Within DFT-r2SCAN, Ga$_2$InP$_3$ (I$\bar{4}$m2) (uniaxially strained by -3.6% along [100]) is found to have a volume per atom of 21.6 Å³/atom. Bi2O2BrI (P4mm) was studied in r2SCAN+D3(BJ), where its calculated bandgap equals 1.95 eV. In experiments on Bi2O2BrI (alloy, P4/nmm), the band gap is 1.86 eV (optical absorption edge).